formula; space group; case; expt.; functional; remark; result
AlGeBi; Cc, no. 9; -; -; r2SCAN+rVV10; -; volume 28.7 Å³ per atom
FeCo₇; P-6m2, no. 187; -; -; DFT-r2SCAN; -; net moment 1.88 μB per atom
V₂TcCo₃Si₂; Pn-3m, no. 224; temperature: 300; -; DFT-r2SCAN; "without scattering by electrons or spins; metallic, and in good metals electrons carry most of the heat; the lattice part leaves out scattering by electrons, so may be too high"; "lattice thermal conductivity in its best direction at 300 K by the Boltzmann equation in r2SCAN 17.67 W/(m K); mean lattice thermal conductivity with one isotope of each element at 300 K by the Boltzmann equation in r2SCAN 17.73 W/(m K); lattice thermal conductivity along a at 300 K by the Boltzmann equation in r2SCAN 17.67 W/(m K); lattice thermal conductivity along b at 300 K by the Boltzmann equation in r2SCAN 17.67 W/(m K); lattice thermal conductivity along c at 300 K by the Boltzmann equation in r2SCAN 17.67 W/(m K)"
NaNiO₂; Pna2₁, no. 33; -; NaNiO2 (monoclinic Jahn-Teller distorted layered, C2/m): bulk modulus 119.6 GPa (290 K, high-pressure neutron powder diffraction); r2SCAN+U; -; bulk modulus 77 GPa
HoCrTeO₆; P-31c, no. 163; -; -; PBEsol+DMFT at 600 K, paramagnetic; "4f moments left out; 4f levels left out"; "largest instantaneous local moment along one axis by DMFT 3.07 μB; paramagnet's largest lasting local moment along one axis by DMFT 2.90 μB; gap of the paramagnet by DMFT 2.6 eV"
Y₆Co₁₃Cu₅; P-3m1, no. 164; -; -; DFT-r2SCAN; -; volume 14.8 Å³ per atom
NbN₂; Cmce, no. 64; -; -; DFT-r2SCAN; -; energy of formation -0.70 eV per atom
Cu₃VO₃; P-3, no. 147; -; -; r2SCAN+U; -; "density 6.14 g/cm³; energy above competing phases 92 meV/atom; states at Fermi level 0.12 per eV per atom"
Y₂Rh₂IrAuHg₂ (011); Pmmm, no. 47; -; -; r2SCAN+rVV10; -; work function 4.00 eV
ordered Sn₀.₅Si₀.₅O₂; C2, no. 5; -; -; r2SCAN+rVV10; -; energy of formation -2.44 eV per atom
CuFe₅N₄; P1, no. 1; -; -; DFT-r2SCAN; -; "density 6.22 g/cm³; energy above competing phases 209 meV/atom; cohesive energy 4.55 eV/atom; states at Fermi level 0.41 per eV per atom"
PtAlNbO₆; P4₂nm, no. 102; -; -; DFT-r2SCAN; -; energy of formation -2.23 eV per atom
NiSb₂Te₅; P1, no. 1; -; -; r2SCAN+rVV10; -; volume 30.1 Å³ per atom
Ag₃NSeO₃; R3c, no. 161; -; -; DFT-HSE06; -; calculated band gap 2.04 eV
ordered CrSn₀.₅Ge₀.₅; P2₁/m, no. 11; -; -; DFT-r2SCAN; -; volume 17.8 Å³ per atom
Sc₃GaO₆; Ia-3, no. 206; -; -; r2SCAN+U; -; volume 11.4 Å³ per atom
Rh₅Sn₃; Pbam, no. 55; -; -; DFT-r2SCAN; -; net moment 0.00 μB per atom
Mo₃Al₄B₂; P2/c, no. 13; -; -; DFT-r2SCAN; -; "density 6.04 g/cm³; energy above competing phases 63 meV/atom; cohesive energy 5.23 eV/atom; states at Fermi level 0.25 per eV per atom"
TiWB₂; I4₁md, no. 109; -; -; DFT-r2SCAN; -; "shear modulus 234 GPa; Young's modulus 556 GPa"
CaZrSe₃; Pnma, no. 62; -; -; DFT-r2SCAN; -; energy of formation -1.80 eV per atom
Th₂Mo₂O₇; Fd-3m, no. 227; -; -; r2SCAN+U; -; "shear modulus 90 GPa; Young's modulus 235 GPa"
pyrochlore La₂Mo₂O₇; -; -; -; DFT-r2SCAN; -; "largest atomic moment 1.17 μB; magnetisation 0.31 T; size of the spin polarisation at Fermi level 100 %; lead of parallel spins over the best other order 45 meV per magnetic atom"
RuN₂O₇; P2/m, no. 10; nonmagnetic calculation; -; r2SCAN+rVV10; -; "density 2.78 g/cm³; cohesive energy 3.93 eV/atom"
Pt2VGa; I4/mmm; -; -; DFT-r2SCAN; -; "largest atomic moment 1.94 μB; magnetisation 0.00 T; size of the spin polarisation at Fermi level 0.00 %; lead of parallel spins over the best other order -55 meV per magnetic atom"
epsilon-Fe₂N; -; -; Fe2N (phase not stated): density 7.08 g/cm³ (X-ray density); DFT-r2SCAN; -; "density 6.90 g/cm³; energy above competing phases 108 meV/atom; cohesive energy 4.71 eV/atom; states at Fermi level 0.47 per eV per atom"
Li3AlSiO4(CO3); P-1; -; -; DFT-HSE06; -; volume 9.6 Å³ per atom
Cu₇PdO₆; C2/m, no. 12; -; -; r2SCAN+U; -; lead of parallel spins over the best other order -19 meV per magnetic atom
TiFeAl (110); Cmcm, no. 63; -; -; DFT-PBEsol; -; surface energy 2.28 J/m²
monoclinic Y2O3; C2/m; no spin; Y2O3 (Ia-3): volume 14.90 Å³/atom (295 K, diffraction); DFT-r2SCAN; -; volume 13.8 Å³ per atom
Cu8Te6F9; P1; no spin; -; r2SCAN+rVV10; -; "density 5.78 g/cm³; cohesive energy 3.54 eV/atom; states at Fermi level 0.107 per eV per atom"
Ca₃La₂N₄; P-3m1, no. 164; -; -; DFT-r2SCAN; -; calculated least direct gap 1.02 eV
Fe₉Al₁₃Ge₂; C2/m, no. 12; -; -; DFT-r2SCAN; -; volume 12.5 Å³ per atom